Simulation summary

crystal, symmetry, system, theory, remark, result, measured
Al3As2Sb, "Pm, monoclinic", "neutral As monovacancy (site 4 of 4), 48-atom supercell, referenced to the pure elements", r2SCAN+D3(BJ)-ATM, doubtful: it includes the strain energy of another functional's geometry, formation energy 4.54 eV, -
langasite Ba3Fe3Si2TaO14, -, "neutral native Si interstitial, 46 atoms per supercell", r²SCAN, not the ground state, largest displacement of a host atom 2.201 angstrom, -
Cu2BeBr4, "I-42m, tetragonal", -, r²SCAN, -, electron effective mass m* 0.28 m₀, -
CsPbI3, Cmcm, -, BEEF-vdW, -, formation energy from the elements -1.27 eV atom⁻¹, CsPbI3 (Pnma): formation enthalpy = -538.9 kJ/mol (solution calorimetry in DMSO)
ordered Ta1.75Nb0.25C, "P3m1, trigonal", "neutral native Nb interstitial, 48-atom supercell, referenced to the pure elements", r2SCAN+D3(BJ)-ATM, -, formation energy 8.38 eV, -
Nb3W, R-3m, "neutral Nb vacancy, 32-atom cell", PBEsol, -, density of states within about 0.4 eV of the Fermi energy 1.044 states/eV per atom, -
Zn3Se2S, I-4m2, -, r²SCAN, -, volume per atom 21.5 Å^3/atom, -
IrNaRb2Cl6(11-20) slab, "P-3m1, trigonal", film thickness 14.0 Å, PBEsol, -, ionization potential (IP) 5.28 eV, -